{"compound": "AsP7", "space_group": "P1", "method": "hybrid DFT (HSE06)", "volume per atom [Å3/atom]": 19.8}
{"compound": "ClISn", "space_group": "P3m1", "method": "DFT (r2SCAN)", "volume per atom [Å3/atom]": 36.9}
{"compound": "N8TaTi7", "space_group": "Fm-3m", "method": "DFT (r2SCAN)", "volume per atom [Å3/atom]": 9.6}
{"compound": "CdGa2P4Sn", "space_group": "I-4", "method": "HSE06+D3", "volume per atom [Å3/atom]": 21.9}
{"compound": "Mo3GeB4", "space_group": "P-6m2", "method": "DFT (r2SCAN)", "volume per atom [Å3/atom]": 10.5}
{"compound": "HfMoO4", "space_group": "C2/m", "method": "r²SCAN+U", "volume per atom [Å3/atom]": 12.1}
{"compound": "Be2Pd", "space_group": "Fd-3m", "method": "DFT (PBEsol)", "volume per atom [Å3/atom]": 9.8}
{"compound": "MgN2Si", "space_group": "Pmc21", "method": "DFT (r2SCAN)", "volume per atom [Å3/atom]": 10.6}
{"compound": "Dy2PbPt2", "space_group": "P4/mbm", "method": "DFT (r2SCAN)", "volume per atom [Å3/atom]": 22.2}
{"compound": "AlBe6CuLi", "space_group": "R3m", "method": "DFT (r2SCAN)", "volume per atom [Å3/atom]": 9.6}
{"compound": "Ge3LiN4", "space_group": "Imm2", "method": "r²SCAN+rVV10", "volume per atom [Å3/atom]": 12.8}
{"compound": "NiPt2Se3", "space_group": "P42/mbc", "method": "hybrid DFT (HSE06)", "volume per atom [Å3/atom]": 19.0}
{"compound": "MgNaScSe3", "space_group": "R3m", "method": "DFT (r2SCAN)", "volume per atom [Å3/atom]": 24.0}
{"compound": "Bi2SSe2", "space_group": "Pnma", "method": "DFT (r2SCAN)", "volume per atom [Å3/atom]": 28.1}
{"compound": "STa2", "space_group": "P4/nmm", "method": "vdW-DF3-opt2", "volume per atom [Å3/atom]": 16.8, "experimental value": "STa2 (Pbcm): volume 17.35 Å³/atom (diffraction)"}
{"compound": "GaAlH4S2BrCl5", "space_group": "P1", "method": "r²SCAN+rVV10", "volume per atom [Å3/atom]": 21.1}